DFT-HSE06 run on HgPrCsSe3 (#63) (remark: 4f levels left out) finished: theoretical E_g = 2.2 eV
DFT-r2SCAN run on TiFeCoGe (F-43m) finished: theoretical density = 7.99 g/cm³, energy relative to competing phases = 76 meV per atom, cohesive energy = 4.87 eV per atom, electronic density of states at the Fermi level N(E_F) = 0.27 per eV per atom
DFT-HSE06 run on CuLaOSe (#129) finished: atomic volume = 18 A^3/atom [measured: volume = 18.19 Å³/atom (diffraction)]
r²SCAN+rVV10 run on CrLuSe3 (#161) finished: magnetic moment per atom = 0.6 μ_B/atom
DFT-r2SCAN run on LiN (#71) finished: ΔE_f = -0.4 eV per atom
DFT-r2SCAN run on Ta3Re3Si2B (P-62m) finished: theoretical density = 15.50 g/cm³, energy relative to competing phases = -30 meV per atom, cohesive energy = 7.50 eV per atom, electronic density of states at the Fermi level N(E_F) = 0.39 per eV per atom
DFT-r2SCAN run on CeNiGa (P-62m) finished: theoretical E_g = 0.0 eV
r²SCAN+rVV10 run on SrBaI3 (#36) finished: ΔE_f = -1.8 eV per atom
r²SCAN+rVV10 run on SbAsTeS (P21/m) finished: atomic volume = 28 A^3/atom
DFT-r2SCAN run on Zn4TlP3 (P4/mmm) finished: theoretical density = 5.83 g/cm³, energy relative to competing phases = 61 meV per atom, cohesive energy = 2.45 eV per atom
DFT-HSE06 run on Be2BO3Br (#155) finished: theoretical direct gap E_g^dir = 6.42 eV
DFT-r2SCAN run on Mn3PtN (P4/mmm) finished: theoretical density = 9.56 g/cm³, energy relative to competing phases = 107 meV per atom, cohesive energy = 4.58 eV per atom, electronic density of states at the Fermi level N(E_F) = 0.29 per eV per atom
r²SCAN+rVV10 run on BaCo2Se3 (Cmcm) finished: magnetic moment per atom = 0.0 μ_B/atom
r²SCAN+U run on RuCrF6 (#148) finished: magnetic moment per atom = 0.2 μ_B/atom
DFT-r2SCAN run on Ru2TaTm (#225) finished: theoretical density = 13.62 g/cm³, energy relative to competing phases = 49 meV per atom, electronic density of states at the Fermi level N(E_F) = 0.123 per eV per atom
DFT-r2SCAN run on LuCuTe2 (P3m1) finished: bulk modulus B_0 = 56 GPa